1. (21-30) hexagonal VNi2Be surface (space group P63/mmc), NSP calculation: DFT (PBEsol) E_vac − E_F 4.58 eV
2. tetragonal Fe3PdAl4 (space group P4/mmm): r2SCAN meta-GGA volume 13.0 Å³/atom
3. rhombohedral Nb3Mo3Te8 (space group R3): r²SCAN+rVV10 total magnetic moment per atom 0.00 μ_B/atom
4. (01-16) trigonal Ca7Cd4Sb4Te5 surface (space group P-3m1): r²SCAN+rVV10 specific surface energy 0.65 J m-2
5. hexagonal CsMo35Sb14P28 (space group P-6): r²SCAN+rVV10 modulus of rigidity 23 GPa, elastic modulus 59 GPa
6. orthorhombic GaAl2BO6 (space group Pnma): HSE06 hybrid DFT volume 8.5 Å³/atom
7. Cu2CdSiSe4 (space group Pmn21): r2SCAN meta-GGA mass per unit volume 5.40 g/cm3, formation energy ΔE_cp relative to the most competing phases -2 meV/atom, cohesive energy 3.43 eV/atom
8. monoclinic Sn9As6OSe2 (space group Cm): r2SCAN meta-GGA total magnetic moment per atom 0.00 μ_B/atom
9. orthorhombic Ca5Tb4Ge10 (space group Cmmm): a learned potential, on a structure that the potential relaxed and DFT didn't mean atomic volume of the structure optimised with a machine-learned potential and not with DFT 23.27 Å³/atom, ΔE_f with both energy and relaxation from an ML potential instead of DFT -0.722 eV/atom, MLIP energy above competing phases (MLIP-relaxed structure, no DFT relaxation) 35 meV/atom
10. M-type holmium orthotantalate: r2SCAN meta-GGA volume 12.1 Å³/atom
11. monoclinic PdF2 (palladium difluoride) (space group P21/c), (100)-oriented surface, slab: large: the study of adsorption in HSE06 (starting from r²SCAN's structures) HSE06 adsorption energy of CO -0.11 eV
12. (10-17) rhombohedral Zr4W3Re5 surface (space group R-3m): DFT (PBEsol) specific surface energy 3.15 J m-2
13. Ba4Sm2Cu5NbO14 (space group P4/mbm): r2SCAN meta-GGA volume 14.0 Å³/atom
14. monoclinic As2Te3 (diarsenic tritelluride) (space group P21/c): G₀W₀@r²SCAN (with r²SCAN's spin-orbit coupling added) calculated direct QP gap (G₀W₀+SOC) 1.29 eV, calculated energy difference between the lowest direct and fundamental quasiparticle gaps (G₀W₀ including spin–orbit coupling) 0.15 eV
15. hexagonal Y4AlN3 (space group P63/mmc): r2SCAN meta-GGA bulk modulus K 120 GPa
16. monoclinic FeTaO4 (iron orthotantalate) (space group P2/c): HSE06 hybrid DFT volume 10.9 Å³/atom
17. Ce3Pd4H12 (space group Im-3m): r2SCAN meta-GGA formation energy from the elements -0.47 eV/atom
18. monoclinic Zr2MoO7 (space group P21/c): r2SCAN meta-GGA modulus of rigidity 28 GPa, elastic modulus 72 GPa
19. (001) monoclinic Be11Al2Si11P24 surface (space group C2): r2SCAN meta-GGA specific surface energy 1.17 J m-2
20. Bi4MgS7 (space group Cm): r²SCAN+rVV10 formation energy from the elements -0.64 eV/atom
21. cubic Ti4Ge3 (space group I-43d): the RPA on formation and cohesion (on r²SCAN's orbitals) (remark: from hcp Ti) formation energy in the random phase approximation -0.63 eV/atom
22. (110) monoclinic Li2In2GeSe6 surface (space group Cc): r²SCAN+rVV10 specific surface energy 0.38 J m-2
23. cubic RbKSi2 (space group P23), neutral K monovacancy (V_K), K-rich conditions: r2SCAN meta-GGA E_form 1.29 eV
24. antiferroelectric orthorhombic sodium metaniobate (space group Pbcm): HSE06+D3 calculated smallest direct band-gap energy E_g,dir 3.95 eV, calculated band gap in the presence of spin-orbit coupling 3.94 eV, mass per unit volume 4.75 g/cm3, formation energy ΔE_cp relative to the most competing phases -52 meV/atom; vs measured: smallest direct gap 4.45 eV (295 K, spectroscopic ellipsometry), band gap 3.26 eV, density 4.55 g/cm³ (orthorhombic)